BEEF-vdW run on Cl (space group P21/c), at 3 GPa (remark: doubtful: it relaxed to a cell whose proportions differ from the given one's by over 8%) finished: theoretical band gap = 2.57 eV
optB86b-vdW run on Mo₃W₅ (space group P4/mmm) finished: theoretical band gap = 0.00 eV
B3LYP run on CuAu3I4 (space group P-43m) finished: theoretical band gap = 1.36 eV
DD-RSH-CAM run on scheelite-type calcium wolframate finished: theoretical band gap = 7.50 eV
HISS run on Al₃In₄NP₆ (space group R3m), on the lattice of Ga4Al3NP6 finished: theoretical band gap = 0.95 eV
HISS run on SnGe₅ (space group P4̄m2) (remark: doubtful) finished: theoretical band gap = 0.67 eV
MS2 run on Mg2IrPtCu4 (space group I4/mmm) finished: theoretical band gap = 0.00 eV
HSE06 run on TaZrO₄F (space group P222₁) finished: theoretical band gap = 4.82 eV
LDA run on PtRb₂Se₂ (space group Immm) finished: theoretical band gap = 0.82 eV
HSE06 run on HgZn2S2Se (space group Imm2) finished: theoretical band gap = 1.55 eV
r²SCAN run on LiLa2TaO6 (space group P21/c) finished: theoretical band gap = 4.47 eV
HSE06 run on AlGa₂BAs₄ (space group I4̄2m) finished: theoretical band gap = 1.67 eV
r²SCAN run on La6InSn3 (space group Pmm2) (remark: doubtful: it relaxed to a cell whose proportions differ from the given one's by over 8%) finished: theoretical band gap = 0.00 eV
LC-ωPBE+SOC run on PbTe (space group P63/mmc), -2.4% biaxial strain in the (11-20) plane finished: theoretical band gap = 2.97 eV [experimental value: unstrained PbTe (rock salt, Fm-3m): band gap = 0.19 eV (4 K, earlier experiment)]
r²SCAN run on CaMgS2 (space group P4/mmm) finished: theoretical band gap = 2.82 eV
evGW@r2SCAN run on KNaTl2I4 (space group P2/m), +3% uniaxial strain along [100] finished: theoretical band gap = 4.82 eV
vdW-DF-C09 run on gallium orthovanadate (GaVO₄) (space group I4̄), at 2 GPa finished: theoretical band gap = 3.33 eV
HSE06 run on Rh₂BaAs (space group R3̄m), on the lattice of BaRh2Sb finished: theoretical band gap = 0.00 eV
DD-RSH-CAM run on Al4CO4 (space group Cmc21), +2% uniaxial strain along [010] finished: theoretical band gap = 6.74 eV
HISS run on W3Rh (space group Fm-3m) finished: theoretical band gap = 0.00 eV
LDA run on TiRhGe (space group P-62m) finished: theoretical band gap = 0.00 eV
HSE06 run on Bi₆Ca₄O₁₃ (space group Amm2), at 5 GPa finished: theoretical band gap = 2.89 eV [experimental value: Bi6Ca4O13 (Amm2) at ambient pressure: band gap = 2.82 eV (powder, diffuse reflectance)]
HSE06 run on AuZr₂As₄ (space group P4̄m2) finished: theoretical band gap = 0.00 eV
M05-2X run on Hg₇MgSSe₇ (space group P3m1), on the lattice of MgCd7SSe7 finished: theoretical band gap = 2.58 eV
HSEsol run on SnAg₂MgSe₄ (space group I4̄2m), +1% biaxial strain in the (100) plane, other dimensions held finished: theoretical band gap = 0.95 eV
HSE06 run on ZnCd₃S₄ (space group R3m) finished: theoretical band gap = 2.32 eV
CAM-B3LYP run on Mg₂NaKP₂ (space group P4mm) finished: theoretical band gap = 4.97 eV
HSE06 run on AgIrTi₄ (space group P4/mmm) finished: theoretical band gap = 0.00 eV
LDA run on MnP-type palladium monosilicide, -3.6% uniaxial strain along [001] finished: theoretical band gap = 0.00 eV [experimental value: unstrained PdSi (B31, Pnma): band gap = 0 eV (a metal, no gap)]
PBEsol+U run on Cd₂ZnSe₃ (space group P3m1), -3% uniaxial strain along [0001], other dimensions held finished: theoretical band gap = 0.72 eV [experimental value: unstrained Cd2ZnSe3 (alloy, P63mc): band gap = 1.99 eV (295 K, photoluminescence)]
HSE06 run on NbCrCo (space group Imma), at 12 GPa finished: theoretical band gap = 0.00 eV
HSE06 run on RbCdClBr2 (space group P21/m), -1.5% biaxial strain in the (001) plane finished: theoretical band gap = 4.24 eV